Within HSE03, beta-silver bismuth diselenide is found to have a theoretical minimum vertical band gap of 1.130 eV.
Within DFT (r2SCAN), WSe2 (tungsten(IV) selenide) in No. 194 (at the lattice parameters of WS2) is found to have a theoretical minimum vertical band gap of 1.560 eV. Measurements on unstrained WSe2 (P63/mmc) find a smallest direct gap of 1.62 eV (300 K, piezoreflectance).